formula, symmetry, system, functional, result, measured
Lu8MoO32Y7, Cm, -, r2SCAN, density 7.31 g/cm³; energy above competing phases 118 meV/atom; cohesive energy 6.44 eV/atom, -
(001)-oriented Ag4Zr3 surface, I4/mmm, -, r2SCAN, surface energy 1.38 J/m², -
Cd3InY4, R-3m, -, r2SCAN+rVV10, net moment 0.00 μB per atom, -
CdIrSc2, Pmmm, -, r2SCAN, volume 19.2 Å³ per atom, -
ordered Zr1.5Ti0.5Cu, Fd-3m, -, r2SCAN, net moment 0.00 μB per atom, -
AlCu16La15O48, R3, -, r2SCAN+U, net moment 0.00 μB per atom, -
hübnerite (MnO4W), -, -, r2SCAN+rVV10, largest atomic moment 4.05 μB; magnetisation 0.00 T; lead of parallel spins over the best other order -25 meV per magnetic atom, "ordered moment = 4.5 μB (wolframite, monoclinic P2/c, for Mn, 9 K, neutron diffraction)"
Mg2InSbN4, Pmn21, (120) surface, r2SCAN+rVV10, surface energy 1.59 J/m², -
Cl7SeV3, P3m1, -, r2SCAN, bulk modulus 15 GPa, -
Pt5S4, P21/c, -, r2SCAN+rVV10, net moment 0.00 μB per atom, -
O48Sc11W12Zn, P1, -, r2SCANh, calculated band gap 1.56 eV, -
(100)-oriented CuPtZn2 surface, Pmmn, -, the study of adsorption in HSE06 (starting from r2SCAN's structures), adsorption energy of CO by HSE06 -1.09 eV, -
P2SbSe6Tl, P21, -, HSE06, calculated least direct gap 2.12 eV; calculated band gap with spin-orbit coupling 1.98 eV, "band gap = 1.68 eV (powder, diffuse reflectance)"
PdGa5, I4/mcm, -, PBEsol, shear modulus 40 GPa; Young's modulus 105 GPa, -
(100)-oriented Al6Fe5 surface, Immm, -, r2SCAN, work function 4.47 eV, -
MoSi2-type Ti2Zn, -, -, r2SCAN, volume 16.1 Å³ per atom, -